First-principles data

At the BEEF-vdW level, ordered In0.5Al0.5Sb0.25As0.75 [P-4m2, No. 115] shows a lowest optical phonon frequency at Γ (imaginary shown as negative) of 34.00 cm-1.

According to DFT-r2SCAN, BaSrBiAsO6 [R3, No. 146] has an average volume per atom of 14.1 Å³/atom.

When Ge0.25Si0.75 (alloy, amorphous) is measured, the thermal conductivity is 0.76 W/(m K) (298 K, sputtered film, out-of-plane) and the thermal conductivity is 0.76 W/(m K) (298 K, cross-plane, sputtered film). At the DFT-r2SCAN level, ordered Ge0.25Si0.75 [P-4m2, No. 115] shows a lowest optical phonon frequency at Γ (imaginary shown as negative) of 129.2 cm-1, a Tr(κ_L)/3 at 300 K of 86.94 W m⁻¹ K⁻¹, a κ_ph(300 K) perpendicular to the c axis of 92.60 W m⁻¹ K⁻¹ and an orientation-averaged phonon thermal conductivity at 300 K for isotopically pure material of 97.50 W m⁻¹ K⁻¹.

According to DFT-r2SCAN, CaInAlGe2 [P3m1, No. 156] has an average volume per atom of 23.4 Å³/atom.

At the DFT-r2SCAN level, ordered Cs0.5Rb0.5ScO2 [P-6m2, No. 187] shows a calculated min. direct gap of 3.688 eV.

According to DFT-r2SCAN, CdN6 [C2, No. 5] has a lowest optical phonon frequency at Γ (imaginary shown as negative) of 52.20 cm-1.

According to DFT-r2SCAN, Mo2Ge [I4/mmm, No. 139] has an enthalpy of formation of 0.02 eV per atom.

According to DFT-HSE06, Ac4N2Se2O [Cm, No. 8] (remark: doubtful: it includes the strain energy of another functional's geometry) has a ΔH_mix relative to Ac4N2O3 (C2/m) and Ac4N2Se3 (C2/m) of -6.302 meV atom⁻¹.

According to DFT-r2SCAN, In4GeBi2S [I-42m] has an enthalpy of formation of -0.16 eV per atom.

Experiment gives unstrained W2B (I4/mcm) a volume of 12.26 Å³/atom (diffraction). At the DFT-PBEsol level, tungsten hemiboride [I4/mcm, No. 140] ((110) biaxial strain, ε = +1.5%) shows an average volume per atom of 12.4 Å³/atom.

At the DFT-PBEsol level, Au8SF6 [R-3, No. 148] shows an average volume per atom of 15.9 Å³/atom.

At the TM level, Mn2Fe7 [P-31m, No. 162] (remark: not the ground state; doubtful) shows a D(E) averaged from about 0.2 eV below to about 0.2 eV above E_F of 1.650 states/eV per atom.

At the DFT-r2SCAN level, CuAgAl2Se4 [I-4] shows a density of 4.875 g/cc, a mean NN distance of 2.433 Å, a unit-cell parameter a of 5.774 Å, a c of 11.06 Å, an average distance between Ag and its 4 nearest neighbours of 2.625 Å and an average distance between Cu and its 4 nearest neighbours of 2.448 Å.

At the DFT-r2SCAN level, ordered CdSe0.5Te0.5 [P-4m2, No. 115] shows a density of 5.599 g/cc, a mean NN distance of 2.719 Å, a unit-cell parameter a of 4.497 Å, a c of 6.327 Å and a mean distance between the cadmium site and the 4 closest atoms of 2.751 Å.

At the r2SCAN+D3(BJ)-ATM+SOC level, Ti4IrAu [P4/mmm, No. 123] shows an enthalpy of formation of -0.59 eV per atom.

According to DFT-r2SCAN, CsKZrF6 [P312, No. 149] has a lowest optical phonon frequency at Γ (imaginary shown as negative) of 14.68 cm-1, a relative permittivity ε_r (electronic contribution, averaged over directions) of 1.872, an isotropically averaged refractive index n(λ → ∞) of 1.368 and a n_e − n_o of -0.020.